formula, symmetry, system, theory, remark, result, experiment
Pb2Mn2Te5, P-3m1, -, rVV10, -, average volume per atom 30 Å^3/atom, -
GaInPAs, No. 160, "(0001) plane strained biaxially by +1%, remaining dimensions unchanged", DFT-PBE, -, lowest optical-branch frequency at the BZ center (negative for an imaginary mode) 56.94 cm⁻¹, -
Pt₄S₃Se₃Te₂, No. 6, "ε_[010] = +1.6%, uniaxial", PET-OMat-S (machine-learned potential), doubtful: it relaxed to a cell whose proportions differ from the given one's by over 8%, strain energy per atom 2.072 meV per atom; axial stress under uniaxial loading (tensile positive) 1.771 GPa, -
BiS3, R3m, -, DFT-PBEsol, -, average volume per atom 24 Å^3/atom, -
1:2 ordered perovskite Nb₂MgBa₃O₉, -, "ε_[0001] = -1.2%, uniaxial", r2SCAN+rVV10, -, computed minimum direct band gap 3.418 eV, -
Ti3Pt3Ge2Si, C2221, -, DFT-PBEsol, -, average volume per atom 17 Å^3/atom, -
ZrSnO₃, No. 221, Pmmm initial structure, DFT-r2SCAN, -, formation energy per atom -2.5 eV atom⁻¹, -
Ge2BiSbS5, R3m, +1.5% uniaxial strain along [1-100], rev-vdW-DF2, -, average volume per atom 24 Å^3/atom, -
Nb2AsP, Imm2, "+1.5% uniaxial strain along [001], other dimensions held", DFT-PBE, doubtful, DOS within ~0.2 eV of EF 0.210 states/eV per atom, -
CrMo₂Hf₃N₆, No. 156, "ε_[112̄0] = -1%, uniaxial", DFT-PBEsol, not the ground state, DOS within ~0.4 eV of EF 0.421 states/eV per atom; spin polarisation in the vicinity of the Fermi level 6.49 %; max. atomic spin moment ms 1.597 μ_B; strain energy per atom 1.305 meV per atom; axial stress under uniaxial loading (tensile positive) -3.660 GPa, -
cubic perovskite CdRbF₃, -, -, GW (G0W0 from PBE), -, computed band-gap energy 6.2 eV, -
TiYO3, P3m1, -, revPBE, -, net magnetization 0.2 μB/atom, "TiYO3 (orthorhombic GdFeO3-type perovskite, Pnma): saturation moment per atom 0.16 μB (single crystal, magnetometry)"